W2B (I4/mcm): theory against experiment

Volume. Calculations give 12.49 Å³/atom with SevenNet-l3i5 (machine-learned potential), 12.16 Å³/atom with PET-OMAD-S (machine-learned potential), 12.31 Å³/atom with MACE-MPA-0 (machine-learned potential), 12.19 Å³/atom with HSE06, 12.13 Å³/atom with GGA-PBEsol, 12.13 Å³/atom with HSE12s, 12.07 Å³/atom with SCAN+rVV10, 12.26 Å³/atom with r²SCAN, 12.26 Å³/atom with r2SCAN+SOC, 12.5 Å³/atom with SevenNet-0 (machine-learned potential), 12.09 Å³/atom with HISS+SOC, 11.89 Å³/atom with LDA, 12.19 Å³/atom with r2SCAN+rVV10 and 12.43 Å³/atom with GGA-PBE. In the lab it is 12.26 Å³/atom (diffraction).

Debye temperature. Calculations give 452 K with r²SCAN. Experiment gives 373 K (calorimetric, low-temperature specific heat).

Lattice constant c. Calculations give 4.748 Å with GGA-PBEsol, 4.719 Å with LDA, 4.782 Å with GGA-PBE and 4.761 Å with r²SCAN. Experiment gives 4.74 Å (tabulated value quoted from Samsonov et al.), 4.7 Å (tetragonal), 4.75 Å (C16) and 4.744 Å (tetragonal).